First-principles data

Task: estimate the rev-vdW-DF2 result for Zr<sub>4</sub>N<sub>4</sub>BrClI<sub>2</sub> (Ama2).
Answer: V/N 22.9 Å3/atom

In experiments on BaIrIn2 (Cmcm), the volume is 25.71 Å³/atom (diffraction).
Task: estimate the DFT-LDA result for BaIrIn2 (Cmcm).
Answer: V/N 24.4 Å3/atom

Task: estimate the EAM (force field) result for the Ti-Pd-Ag compound TiPd<sub>2</sub>Ag<sub>4</sub> (C2/m) (remark: doubtful: it relaxed to a cell whose proportions differ from the given one's by over 8%).
Answer: V/N 16.5 Å3/atom

Task: estimate the MACE-MPA-0+D3(BJ) (machine-learned potential) result for In<sub>3</sub>Al<sub>2</sub>AsSb<sub>4</sub> (C2).
Answer: V/N 30.7 Å3/atom

Task: estimate the HSE06+D3 result for IrNO<sub>2</sub>F<sub>6</sub> (Cmmm).
Answer: V/N 13.6 Å3/atom

Task: estimate the DFT (PBEsol) result for KBrI<sub>6</sub> (R-3m).
Answer: V/N 46.2 Å3/atom

Task: estimate the MACE-MPA-0 (machine-learned potential) result for Sc<sub>3</sub>O<sub>4</sub>Br (P4/mmm).
Answer: V/N 14.6 Å3/atom

Task: estimate the DFT (r2SCAN) result for the Mn-In compound Mn<sub>2</sub>In (Cmcm) (remark: not the ground state; doubtful: it relaxed to a cell whose proportions differ from the given one's by over 8%).
Answer: V/N 17.2 Å3/atom